Ta3Ir2NiZnAl2 (space group Amm2) by LDA -> electronic density of states near the Fermi level (within about 0.2 eV) 0.339 states/eV per atom
InYO$_3$ (space group Pnma, orthorhombic), +1.5% equibiaxial strain in (001) by r²SCAN -> theoretical minimum direct energy gap 3.311 eV
SnAcMgBr (space group R$\bar{3}$m, rhombohedral) by r2SCAN+D3(BJ)+SOC (remark: doubtful: it includes the strain energy of another functional's geometry) -> enthalpy of formation -1.2 eV per atom
Hf$_2$ZrS$_2$Se$_4$ (space group P$\bar{3}$m1, trigonal) by optB88-vdW -> enthalpy of formation -1.6 eV per atom
Mg$_2$SrH$_6$ (space group P$\bar{3}$1m, trigonal), -1.5% equibiaxial strain in (11$\bar{2}$0) by vdW-DF-C09 (remark: without LO-TO splitting) -> highest Γ-point phonon frequency 1369 cm^-1
Li$_3$N (space group Pm$\bar{3}$m, cubic), uniaxial ε_[001] = +2%, ε$_⊥$ = 0 by TPSS -> theoretical minimum direct energy gap 1.525 eV
W$_3$Nb (space group P4/mmm, tetragonal) by LDA -> electronic density of states near the Fermi level (within about 0.2 eV) 0.387 states/eV per atom, Fermi-surface average of v$_F$ 8.188 10⁵ m/s
ScCoIr2B2 (space group Cccm), +1% biaxial strain in the (010) plane by GAM -> V/N 12 Å^3/atom
Hg$_4$CdSeTe$_4$ (space group R3m, rhombohedral), +4.5% biaxial (11$\bar{2}$0) strain at constant perpendicular cell length by r²SCAN (remark: without LO-TO splitting) -> highest Γ-point phonon frequency 154 cm^-1
MgBeZn2S4 (space group R3m) by HSE12 -> theoretical minimum direct energy gap 4.317 eV
Ti$_2$LaSi$_2$N (space group I4/mmm, tetragonal), fixed LaRu$_2$Si$_2$N cell by GGA-PBEsol -> direction-averaged ω$_p$ 3.373 eV, basal-plane Drude plasma energy ħω_p 3.163 eV, free-carrier plasma energy in the c direction 3.758 eV, mean ρ$_0$ × λ over crystal directions 11.09 10⁻¹⁶ Ω m², basal-plane resistivity scaling figure of merit (ρ$_{0λ}$) 12.94 10⁻¹⁶ Ω m², c-axis resistivity–mean free path product 8.620 10⁻¹⁶ Ω m²
Zn$_4$CdS$_5$ (space group R3m, rhombohedral), fixed CdZn$_4$Se$_5$ cell by HSE -> theoretical minimum direct energy gap 2.251 eV; vs experiment: Zn4CdS5 (alloy, F-43m): band gap = 3.25 eV (film, 190 nm, optical absorption)
Sc2InGaN4 (space group P2/m) by GGA-PBEsol -> calculated density 6.178 g/cm³, average distance from each atom to its closest neighbor 2.209 Å, unit cell dimension a 5.372 Å, lattice parameter b 3.187 Å, c 5.513 Å, angle β between the conventional lattice vectors a and c 109.8 degrees
ZnMnLa$_2$N (space group P4/mmm, tetragonal) by PET-OMat-S (machine-learned potential) -> Hill shear modulus 38.84 GPa, Hill Young's modulus E$_H$ 100.2 GPa, Poisson's ratio (Voigt–Reuss–Hill average) 0.290, isotropic aggregate V$_P$ 4.430 km s⁻¹, transverse sound velocity v$_t$ of the polycrystalline aggregate 2.410 km s⁻¹, θ$_D$ from elastic constants 292.6 K
Al$_2$Mo (space group Cmmm, orthorhombic) by PET-OMat-S (machine-learned potential) -> Hill shear modulus 75.85 GPa, Hill Young's modulus E$_H$ 192.4 GPa, Poisson's ratio (Voigt–Reuss–Hill average) 0.268, isotropic aggregate V$_P$ 6.644 km s⁻¹, transverse sound velocity v$_t$ of the polycrystalline aggregate 3.738 km s⁻¹, θ$_D$ from elastic constants 498.9 K
GaCsTe$_2$ (space group C2/c, monoclinic), fixed CsGaSe$_2$ cell by DD-r2SCANH -> theoretical minimum direct energy gap 2.391 eV